Calculated properties

CrP [P63/mmc] by GGA-PBEsol -> formation energy -0.60 eV atom⁻¹ [experimental value: CrP (Pnma): formation enthalpy -124.2 kJ/mol (298.15 K, chemical vapour transport equilibria)]
Cd4S2SeTe [I-4] by HSE06 hybrid DFT -> calculated E_gap 1.67 eV
tetragonal ordered SrPt2Sn0.5Ge0.5Si [P-4m2], SL with (m, n) = (1, 1) by vdW-DF-cx (remark: doubtful: it includes the strain energy of another functional's geometry) -> formation energy -0.87 eV atom⁻¹
orthorhombic ordered Zr0.5Ti0.5SiO4 [Pmma], SL with (m, n) = (2, 2) by r2SCAN meta-GGA -> electron effective mass 3.10 m₀
monoclinic ordered LuTa0.5Nb0.5O4 [C2], SL with (m, n) = (1, 1) by HSE06 hybrid DFT -> m_h* (harmonic average over directions) 1.693 m₀
TiCo2Rh [P4/mmm] by r2SCAN meta-GGA -> mean density of states in a window of roughly ±0.4 eV centred on E_F 1.122 states/eV per atom, Hill shear modulus 127.6 GPa, isotropic Young's modulus in the Voigt–Reuss–Hill (VRH) scheme 325.4 GPa, elastic constant C11 354.2 GPa, elastic constant C12 196.1 GPa, elastic constant C13 180.7 GPa
Mo2SiP [Pmc21], 1 + 1 superlattice by rMS-RPBEl (remark: doubtful: it includes the strain energy of another functional's geometry) -> formation energy -0.37 eV atom⁻¹
hexagonal ordered Na0.5Li0.5BC [P-6m2], SL with (m, n) = (2, 2) by PBE0@PBE -> calculated E_gap 2.47 eV
tetragonal Au2 Fe1 Ni1 [P4mm] by r2SCAN meta-GGA (remark: doubtful: it relaxed to a cell whose proportions differ from the given one's by over 8%) -> average volume per atom 14.6 Å3/atom
triclinic ordered Rb0.5K0.5HSO3 [P-1], SL with (m, n) = (2, 2) by r2SCAN meta-GGA -> formation energy -1.54 eV atom⁻¹
rhombohedral ordered Hg0.5Cd0.5S0.5Te0.25Se0.25 [R3m], SL with (m, n) = (1, 1) by r2SCAN meta-GGA -> crystal density 6.426 g/cm3, average nearest-neighbor distance 2.608 Å, cell parameter a 4.340 Å, lattice parameter c 42.60 Å, average distance d_avg from Te to the 4 nearest atoms 2.787 Å, average distance d_avg from Se to the 4 nearest atoms 2.668 Å
tetragonal As1 P1 Sb1 Y3 [P4/mmm], SL with (m, n) = (1, 1) by GGA-PBEsol -> calculated E_gap 0.00 eV
orthorhombic Ag2 Ba1 Si1 Zn1 [Imm2] by optB86b-vdW (remark: doubtful: it includes the strain energy of another functional's geometry) -> formation energy -0.19 eV atom⁻¹
GeScBiS2Te2 [Pmm2], 2 + 2 superlattice by GGA-PBEsol -> calculated E_gap 0.00 eV
TiRh4ZnCdAl [P4/mmm], 1 + 1 superlattice by MS-B86bl (remark: doubtful: it includes the strain energy of another functional's geometry) -> formation energy -0.68 eV atom⁻¹
monoclinic Au5 Cu5 Sn2 [P21], SL with (m, n) = (2, 2) by GGA-PBEsol -> mean density of states in a window of roughly ±0.4 eV centred on E_F 0.287 states/eV per atom
tetragonal ordered ZnS0.5Se0.5 [I-42d] by GGA-PBEsol -> calculated E_gap 1.63 eV
tetragonal Mn1 Ni3 Pd4 [I4/mmm] by vdW-DF2 -> net magnetization 0.84 μB per atom
rhombohedral In2 Ru4 Ta1 W1 [R-3m], SL with (m, n) = (1, 1) by HSE12s -> mean density of states in a window of roughly ±0.4 eV centred on E_F 0.738 states/eV per atom
trigonal As1 Bi1 Cs3 K2 Rb1 [P3m1], SL with (m, n) = (1, 1) by HSE12s -> calculated E_gap 0.40 eV
orthorhombic PNCl2 (phosphorus nitride dichloride) [Cmc21] by PBEsol+D3(BJ) (remark: doubtful) -> m_h* (harmonic average over directions) 3.511 m₀
orthorhombic Co2 Fe1 Ir4 Mn1 [Pmmm], SL with (m, n) = (2, 2) by GGA-PBEsol (remark: not the ground state; doubtful) -> formation energy -0.07 eV atom⁻¹
rhombohedral Al1 Au2 Sc4 Zn1 [R-3m] by r2SCAN meta-GGA -> crystal density 7.191 g/cm3, average nearest-neighbor distance 2.882 Å, cell parameter a 4.774 Å, lattice parameter c 23.38 Å, average distance d_avg from Au to the 14 nearest atoms 3.119 Å
monoclinic Ca1 Ga1 Pd2 Sr1 [C2], SL with (m, n) = (1, 1) by PET-OMat-S (machine-learned potential) -> bulk modulus B_0 51 GPa